First-principles data

GGA-PBEsol predicts that a neutral vacancy on the N sublattice (V_N) (site 2 of 8) in Si5GeN8 (space group Pm, #6) (28-atom cell) has a net spin magnetic moment per cell of 1 μ_B and a maximum local spin moment of 0.094 μ_B.

LDA predicts that a 2D slab of alpha-PbO (space group P4/nmm, #129) (1 layer) has an ionization potential of 5.09 eV.

SevenNet-l3i5 (machine-learned potential) gives the cadmium tin oxide CdSnO3 (space group C2/m, #12) a frequency of the lowest Γ-point optical mode (negative values denote imaginary frequencies) of 64.59 cm⁻¹.

GGA-PBEsol gives a (100)-oriented FeB-type TiSi surface (space group Pnma, #62) (6.5 Å film) a specific surface energy of 2.55 J m-2.

GGA-PBEsol predicts that the scandium aluminum gallium arsenide Sc2AlGa3As6 (space group P31m, #157) (remark: doubtful) has a hole effective mass (harmonic mean over directions) of 0.224 m₀.

r²SCAN predicts that a neutral H interstitial in wurtzite BP (space group P63mc) (72-atom cell) has a maximum local spin moment of 0.184 μ_B.

GGA-PBE predicts that the (001) surface plane of strontium calcium germanide SrCaGe (space group Pnma, #62) (9.2 Å film) has an electron affinity of 2.40 eV.

In the lab, MgTi2O5 (Cmcm) shows a volume of 11.37 Å³/atom (diffraction). PET-OMAD-S (machine-learned potential) gives karrooite (MgTi2O5) (space group Cmcm) an atomic volume of 11.3 Å^3/atom.

GGA-PBEsol gives the (110) surface of ZrTiSi4 (space group C2/m) (3.5 Å film) a specific surface energy of 2.14 J m-2.

LDA gives Sc4AlInN6 (space group Cmmm) a formation energy referenced to the I4/mmm phases of Sc2InN3 and Sc2AlN3 of 20.44 meV/atom.

MACE-MPA-0 (machine-learned potential) gives a Br dopant on a Se site (Br_Se) in PtSeTe (space group P3m1, #156) (1 in 9) a ΔE_sub of 0.24 eV.

EAM (force field) gives a (001)-oriented intermetallic Pt2Pd3 surface (space group Immm, #71) (13.9 Å film) a specific surface energy of 1.76 J m-2.

PBEsol+D3 predicts that an Al dopant on a Si site (Al_Si) in rutile-type SiO2 (1 in 8) (remark: doubtful: it includes the strain energy of another functional's geometry) has a ΔE_sub of 0.99 eV.

Experimentally, bulk GeO2 (hexagonal, quartz type, P3121) has a band gap of 6.6 eV. r²SCAN predicts that a (0001)-oriented α-quartz GeO2 surface (space group P3221, #154) (7.6 Å film) has a calculated smallest direct gap of 3.454 eV.

PBE+D3(BJ) gives a sheet of Sb2SeTe2 (space group Pm) (3 layers) (remark: doubtful) an electron affinity of 4.73 eV.

GGA-PBEsol gives a W dopant on a Ta site (W_Ta) in intermetallic TaNbRu2 (space group P4/mmm, #123) (under -0.8% of biaxial strain in the (001) plane, 12.5% W) a DOS within ~0.4 eV of E_F of 0.847 states/eV per atom.

GGA-PBE gives a Hf dopant on an Al site (Hf_Al) in Al2PBi (space group R-3m, #166) (under -1.2% of biaxial strain in the (0001) plane, 5.56% Hf) a DOS within ~0.4 eV of E_F of 0.409 states/eV per atom.

GGA-PBEsol gives a neutral Al vacancy in Zr5Al2C3 (space group R-3m) (30-atom cell, from the pure elements) a formation energy of 2.65 eV.

In experiments on Mg0.5Zn0.5O (alloy), the band gap is 4.5 eV (film, metastable solid solution). GGA-PBEsol predicts that neutral Mg on the Zn site (Mg_Zn) in magnesium zinc oxide MgZnO2 (space group P3m1, #156) (36-atom cell) has a calculated maximum gap around the Fermi energy of 1.907 eV and a calculated E_LUMO − E_HOMO of 1.907 eV.

PET-OMat-S (machine-learned potential) gives a (010)-oriented InGa4As3Sb2 surface (space group Imm2, #44) (6.4 Å film) a specific surface energy of 0.48 J m-2.

GGA-PBEsol gives a neutral vacancy on the P sublattice (V_P) in Si2P2S (space group Cmc21, #36) (30-atom cell) a net spin magnetic moment per cell of 1 μ_B and a maximum local spin moment of 0.170 μ_B.

SevenNet-0 (machine-learned potential) predicts that a (110)-oriented β-La surface (10.9 Å film) has a specific surface energy of 0.44 J m-2.

revTPSS gives a (001)-oriented cubic CsO4Cl surface (12.1 Å film) an electron affinity of 1.08 eV.

r²SCAN+D3(BJ) gives a Ga dopant on a C site (Ga_C) in cesium palladium carbide Cs2PdC2 (space group P-3m1, #164) (1 in 12) a net spin magnetic moment per cell of 1 μ_B and a maximum local spin moment of 0.270 μ_B.